DFT results

According to HSE06+D3(BJ), 1T-TiSe2 (P-3m1) (-0.75% uniaxial strain along [11-20]) has a calculated band gap of 0.00 eV. As measured, unstrained TiSe2 (1T, normal (undistorted) phase, P-3m1) has a band gap of 0.08 eV (single crystal, ARPES).
At the optB86b-vdW level, cubic Laves phase PuRh2 shows a net magnetic moment of 1.57 μB per atom.
According to optPBE-vdW, monoclinic ordered Hf0.5Zr0.5Se0.5S2.5 (Pm) has a calculated band gap of 1.02 eV.
According to r²SCAN, orthorhombic ordered Hg0.4Mg0.6Se0.8Te0.2 (Imm2) (remark: doubtful) has a hole mass (harmonic mean over directions) of 0.335 m_e.
At the optPBE-vdW level, orthorhombic TiWCo5CuAl4 (Pmmm) (remark: doubtful: it includes the strain energy of another functional's geometry) shows a formation energy of -0.34 eV per atom.
According to EAM (force field), Pt3Cu7 (Cm) has a shear modulus (Hill average) of 42.88 GPa, a Young's modulus (Hill average) of 117.0 GPa, a Poisson's ratio (Hill average) of 0.364, a longitudinal speed of sound in a polycrystal of 3.788 km/s, a transverse speed of sound in a polycrystal of 1.750 km/s and an elastic Debye temperature of 254.8 K.
According to HSE06+D3(BJ), triclinic C4H6N4O3S2 (P-1) has a calculated smallest direct gap of 4.580 eV and a hole mass (harmonic mean over directions) of 6.912 m_e.
According to r²SCAN, orthorhombic molybdenum cobalt nickel silicide (MoCoNi2Si5) (Imm2) has a formation energy of -0.29 eV per atom.
At the SCAN level, tetragonal tungsten chromium platinum carbide (WCr2PtC) (P4/mmm) (constrained to the WCr2PtN lattice) shows a net magnetic moment of 0.00 μB per atom.
According to HSE, hexagonal La2PdNiSn2 intermetallic (P-6m2) has a bulk modulus of 72 GPa.
According to optPBE-vdW, orthorhombic molybdenum platinum nickel silicide (MoPt3NiSi7) (Pmm2) has a density of states within about 0.4 eV of the Fermi level of 0.506 states/eV per atom.
According to PET-OMAD-S (machine-learned potential), tetragonal Ga7N5P2 (I-4m2) (-1% axial strain in the [001] direction) has a volume of 13.5 Å³ per atom.
At the GGA-PBEsol level, monoclinic ordered GaP0.5As0.5 (Cm) shows a lowest optical phonon at the zone centre (negative if imaginary) of 63.47 cm⁻¹.
According to PET-OMAD-S (machine-learned potential), cubic BaSrAgBi intermetallic (F-43m) has a volume of 33.5 Å³ per atom.
According to HSE, monoclinic MnGeSe4 (C2/m) (constrained to the MnGeS4 lattice) has a net magnetic moment of 0.48 μB per atom.
At the r2SCAN-L level, ScPt5In2 (I4/mmm) (+0.75% biaxial strain in the (001) plane) shows a density of states within about 0.2 eV of the Fermi level of 0.263 states/eV per atom.
At the GGA-PBEsol level, cubic LiTiRhSn intermetallic (F-43m) (constrained to the LiZrRhSn lattice) shows a Poisson's ratio (Hill average) of 0.275, a longitudinal speed of sound in a polycrystal of 4.771 km/s, a transverse speed of sound in a polycrystal of 2.659 km/s and an elastic Debye temperature of 347.2 K.
According to GGA-PBEsol, monoclinic ordered Cd0.25Hg0.25Zn0.5Se (Pm) has a formation energy of -0.51 eV per atom.
According to PET-OMat-S (machine-learned potential), rhombohedral BaSrRhSn intermetallic (R3m) has a formation energy of -0.45 eV per atom.
According to BEEF-vdW, hexagonal TaWIr6 intermetallic (P-6m2) (biaxially strained by -1% in the (0001) plane) has a volume of 14.8 Å³ per atom.
At the MACE-MPA-0 (machine-learned potential) level, tetragonal CrFe2Rh intermetallic (I-4m2) shows a shear modulus (Hill average) of 82.91 GPa, a Young's modulus (Hill average) of 210.4 GPa, an elastic constant C11 of 217.7 GPa, an elastic constant C12 of 111.1 GPa, an elastic constant C13 of 123.7 GPa and an elastic constant C33 of 215.3 GPa.
At the AM05 level, tetragonal lutetium copper phosphide (LuCuP2) (P4/nmm) (remark: doubtful: it includes the strain energy of another functional's geometry) shows a formation energy of -0.90 eV per atom.
According to SevenNet-0 (machine-learned potential), tetragonal CeLaCd3Pb3 intermetallic (P-4m2) (remark: without LO-TO splitting) has a highest zone-center phonon frequency of 94 cm⁻¹.
According to r²SCAN, hexagonal Hf4InC2Bi (P-6m2) has a reflectance at 589 nm of 48.50 %, a refractive index at 589 nm of 2.735, an extinction coefficient at 589 nm of 2.701, a refractive index at 193 nm of 1.699 and an extinction coefficient at 193 nm of 2.197.